DFT results

Compound & Symmetry & System & Functional & Remark & Result & experiment \\
\hline
inverse spinel zinc orthostannate & Imma & - & r²SCAN & - & mass density 6.420 g/cm³; average nearest-neighbor distance ⟨d$_{NN}$⟩ 2.016 Å; unit cell dimension a 5.996 Å; b 6.236 Å; c-axis lattice parameter 8.674 Å; average first-shell bond length around the Zn site 2.070 Å & Zn2SnO4 (spinel, Fd-3m): density 6.393 g/cm³ (X-ray density) \\
ZrNb3C2N2 & P4/mmm & - & r²SCAN & - & mass density 7.710 g/cm³; average nearest-neighbor distance ⟨d$_{NN}$⟩ 2.240 Å; unit cell dimension a 4.504 Å; c-axis lattice parameter 4.479 Å; ⟨d⟩ from the Zr site to its 6 NNs 2.248 Å & - \\
Ge$_{2}$S$_{6}$Si & Fdd2 & - & r²SCAN & - & mass density 2.458 g/cm³; average nearest-neighbor distance ⟨d$_{NN}$⟩ 2.176 Å; b 22.26 Å; average nearest-neighbor distance around Ge (CN = 4) 2.228 Å; average nearest-neighbor distance around Si (CN = 4) 2.138 Å & - \\
Ba & Im-3m & +1.5% biaxial strain in the (001) plane & r²SCAN & - & mass density 3.444 g/cm³; average nearest-neighbor distance ⟨d$_{NN}$⟩ 4.415 Å; shortest Ba–X distance (X in the first shell) 4.415 Å; distance from Ba to its farthest first-shell neighbor 4.415 Å; out-of-plane strain ε$_{⊥}$ for the (001) orientation -1.315 % & unstrained Ba (Im-3m): density 3.6 g/cm³ (298 K, from structural data) \\
NbSiAs & P4/nmm & - & r²SCAN & - & mass density 6.694 g/cm³; average nearest-neighbor distance ⟨d$_{NN}$⟩ 2.612 Å; unit cell dimension a 3.503 Å; c-axis lattice parameter 7.921 Å; ⟨d⟩ from the As site to its 9 NNs 2.872 Å & a = 3.491, c = 7.899 Å (diffraction) \\
Se$_{3}$V$_{2}$ & R$\bar{3}$c & - & r²SCAN & not the ground state; doubtful & mass density 6.088 g/cm³; average nearest-neighbor distance ⟨d$_{NN}$⟩ 2.473 Å; unit cell dimension a 6.182 Å; c-axis lattice parameter 16.75 Å; ⟨d⟩ from the Se site to its 4 NNs 2.504 Å & - \\
RhTa & Cmcm & - & r²SCAN & - & mass density 14.70 g/cm³; average nearest-neighbor distance ⟨d$_{NN}$⟩ 2.591 Å; unit cell dimension a 2.899 Å; b 9.979 Å; c-axis lattice parameter 4.433 Å; ⟨d⟩ from the Rh site to its 11 NNs 2.779 Å & - \\
Li$_{2}$TiF$_{6}$ (lithium hexafluorotitanate) & P$\bar{3}$1m & - & r²SCAN & - & mass density 3.227 g/cm³; average nearest-neighbor distance ⟨d$_{NN}$⟩ 1.908 Å; unit cell dimension a 4.856 Å; c-axis lattice parameter 4.429 Å; ⟨d⟩ from the Ti site to its 6 NNs 1.879 Å & a = 4.88, c = 4.55 Å (Li2ZrF6 type, high-pressure phase) \\